Computed values

We ran PBEsol on a (11-20) film of TiCu (about 8 Å thick) and found that its N(E) within ~0.2 eV of EF is 1.212 states/eV per atom.
When Ga on the Al site (site 2 of 4) in trigonal Al2InN3 (P3m1) (1/12 substitution) is calculated with LDA, the calculated widest band gap in the vicinity of the Fermi level is 0.709 eV and the calculated energy gap between occupied and unoccupied states is 0.709 eV.
We ran PBEsol on the (010) surface of HfSnO4 (Cmmm) (3.4 Å film) and found that its γ_surf is 2.09 J m-2.
When a (100) film of lanthanum gallate (about 8 Å thick, with selenium in place of the outermost oxygen) is calculated with SCAN, the CBM depth below vacuum is 4.69 eV.
We ran PBE on rhombohedral AlGa2ScO6 (R3) and found that its lattice constant a is 5.093 angstrom and its cell parameter along the c axis is 13.58 angstrom.
When monoclinic SnTaSe4 (P2/m) is calculated with PBE+D3(BJ), the lattice constant a is 5.912 angstrom, the unit-cell parameter b is 3.629 angstrom, the cell parameter along the c axis is 6.773 angstrom, the density ρ is 7.036 g/cm3, the mean nearest-neighbour distance is 2.621 angstrom and the ∠(a, c) of the conventional cell is 91.32 deg.
When Ag6InSn (P4/mmm) is calculated with PBE (remark: doubtful: the k-mesh, or the interpolation on it, may be too coarse), the N(E) within ~0.4 eV of EF is 0.255 states/eV per atom.
We ran PBE+D2 on a neutral As vacancy in Ga3P2As (I-4m2) (30-atom cell, from the pure elements) (remark: doubtful: it includes the strain energy of another functional's geometry) and found that its formation enthalpy is 2.61 eV.
When a sheet of HfSSe (Cm) (1 layer) is calculated with LDA, the ionization potential (IP) is 5.90 eV.
We ran PBEsol on CuPt-ordered In0.5Ga0.5P and found that its calculated Eg is 0.50 eV. Experimentally, it has a band gap of 1.8 eV (spontaneously ordered sample, approximate value).
When neutral antisite Se on the S sublattice in hexagonal MoWS2Se2 (P-6m2) (cell size N_atoms = 24) is calculated with HSE06, the calculated widest band gap in the vicinity of the Fermi level is 1.448 eV and the calculated energy gap between occupied and unoccupied states is 1.448 eV. In the lab, MoWS2Se2 (alloy, P63/mmc) shows an optical gap of 1.74 eV (nanostructure, UV-Vis absorbance).
When chalcopyrite zinc germanium arsenide is calculated with r2SCAN, the highest phonon frequency at q = 0 for the cell used in the calculation is 275.0 cm-1.
We ran PBE on thortveitite-type magnesium pyroarsenate (C2/m) and found that its calculated Eg is 3.05 eV.
When B31 nickel monosilicide (001) (t_film = 11.0 Å) is calculated with PBEsol, the calculated Eg is 0.00 eV. As measured, bulk NiSi (Pnma) has a band gap of 0 eV (metallic, no gap).
We ran LDA on alpha-tantalum metal (111) (t_film = 9.6 Å) and found that its electron work function is 4.16 eV. In experiments on the (111) surface of Ta (Im-3m), the work function is 4.02 eV (bcc, single crystal, (111) face).
When Hf on the Nb site (site 1 of 2) in orthorhombic BiNb2TaO10 (Amm2) (1/4 substitution) is calculated with HSE06 (remark: doubtful), the calculated widest band gap in the vicinity of the Fermi level is 1.343 eV.
We ran LDA on rutile-type silicon dioxide (100) (t_film = 16.9 Å) and found that its ionization potential (IP) is 8.79 eV. In experiments on SiO2 (amorphous), the ionisation energy is 9.4 eV.
When a neutral vacancy on the Al sublattice (site 1 of 3) in triclinic Al3In2SbAs4 (P1) (30-atom simulation cell, with respect to the elemental phases) is calculated with r2SCAN+rVV10 (remark: doubtful: it includes the strain energy of another functional's geometry), the formation enthalpy is 2.75 eV.
When orthorhombic VNb (010) (Cmmm) (t_film = 13.9 Å) is calculated with PBE, the electron work function is 4.46 eV.
We ran PBEsol on trigonal Al2NP (11-20) (P3m1) (t_film = 6.9 Å) and found that its mean nearest-neighbour distance is 1.964 angstrom, its z_max − z_min of the slab's atomic positions is 6.364 angstrom and its shortest nearest-neighbor distance is 1.810 angstrom.
When C-type lutetium pyrosilicate (110) (t_film = 5.3 Å) is calculated with PBE, the γ_surf is 1.07 J m-2.
When trigonal ZnHgSeTe (P3m1) is calculated with Stillinger-Weber (force field), the average volume per atom is 27.7 A^3/atom.
We ran PBE+D3(BJ) on rhombohedral AsP (11-20) (R3m) (t_film = 16.3 Å) (remark: doubtful: it includes the strain energy of another functional's geometry) and found that its γ_surf is 1.00 J m-2.
When TiVSi4 (F222) is calculated with MACE-MPA-0 (machine-learned potential), the incompressibility is 155 GPa.
We ran PET-OMAD-S (machine-learned potential) on In2PAs (R3m) and found that its average volume per atom is 26.8 A^3/atom.
When a neutral vacancy on the In sublattice (site 4 of 4) in rhombohedral ordered InAs0.25Sb0.75 (R3m) (32-atom simulation cell, with respect to the elemental phases) is calculated with PBE, the formation enthalpy is 2.39 eV.
We ran PBE on a neutral vacancy on the Pd sublattice (4-fold site) in tetragonal Pd2SrAs2 (P4/nmm) (cell size N_atoms = 30) and found that its N(E) within ~0.4 eV of EF is 0.501 states/eV per atom.
When orthorhombic ordered Sc0.8Al0.2N (Immm) is calculated with optB88-vdW, the calculated widest band gap in the vicinity of the Fermi level is 0.266 eV and the calculated energy gap between occupied and unoccupied states is 0.266 eV.
When tetragonal Fe2CaPAs (I4mm) is calculated with PBEsol, the lattice constant a is 3.856 angstrom and the cell parameter along the c axis is 9.977 angstrom.
We ran revTPSS on orthorhombic ordered Sn0.5Si0.5O2 (010) (Cmmm) (t_film = 16.1 Å) and found that its CBM depth below vacuum is 5.50 eV.
When MgAgAs-type PbAuY (110) (t_film = 7.1 Å) is calculated with PBE, the electron work function is 4.04 eV.
When In4As3P (P-43m) is calculated with LAK, the ΔEf is -0.45 eV per atom.